Simulation summary

| formula | symmetry | functional | formation energy [eV per atom] | measured |
|---|---|---|---|---|
| GdCd₄O(BO₃)₃ | Cm, no. 8 | HSE06+D3 | -2.12 | - |
| BaV₂O₅(SeO₃) | Pnma, no. 62 | HSEsol | -2.25 | - |
| EuBiW₂O₉ | Pnma, no. 62 | r2SCAN0 | -2.32 | - |
| potassium cyanide (KCN) | Pmmn, no. 59 | r2SCAN-L | -0.39 | KCN (Fm-3m): formation enthalpy = -113 kJ/mol (298 K) |
| NiAs-type PtSn | - | HSE06, corrected for spin-orbit coupling | -0.66 | formation enthalpy = -117 kJ/mol, or -0.607 eV per atom (give or take 0.022, at 298 K, by direct calorimetry) |
| Tl₄CdI₆ | P4/mnc, no. 128 | vdW-DF2 | -0.72 | - |
| InPS₄ | I4̄, no. 82 | optB86b-vdW | -0.39 | - |
| monoclinic tungsten trioxide | P2₁/c, no. 14 | rev-vdW-DF2 | -2.27 | formation enthalpy = -840 kJ/mol (yellow, 298 K) |